Computed values

Compound  Symmetry  System  Functional  Calculated bandgap energy [eV]  experiment
Ti₆Nb₂VZn₃  Cmmm  under biaxial strain of +1.2% in the (001) plane  r2SCAN  0.00  -
tetragonal SrTiO₃  I4/mcm  -  LDA  1.87  band gap 3.2 eV (single crystal, 4.2 K, spectroscopic ellipsometry)
Mg₃MoN₄  Pmn2₁  -  PBEsol  3.08  -
Ta₂V₄CN₂  C2  fixed Ta₂Nb₄CN₂ cell  HSE12s  0.00  -
Sc₂NiAg  Fm-3m  -  HSE06  0.00  -
MgHfZrIn₃  I4/mmm  -  HSE06  0.00  -
Mo3TiV2C6  P3m1  -  PBEsol  0.00  -
Au₂Al₂S₃Se  C2  -  M06-SX  2.90  -